Simulation summary

1. GaInO₃ [R32, No. 155]: PBEsol cell volume per atom 11 Å^3/atom [measured: GaInO3 (P63/mmc): volume 11.42 Å³/atom (diffraction)]
2. zinc blende Sn₀.₅Ge₀.₅: PET-OMat-S (machine-learned potential) formation energy from the elements 0.0 eV atom⁻¹
3. Ta2NbWC4 [P-6m2]: MACE-MPA-0 (machine-learned potential) cell volume per atom 11 Å^3/atom
4. B₂Te₅ [I4/m, No. 87]: PBEsol cell volume per atom 25 Å^3/atom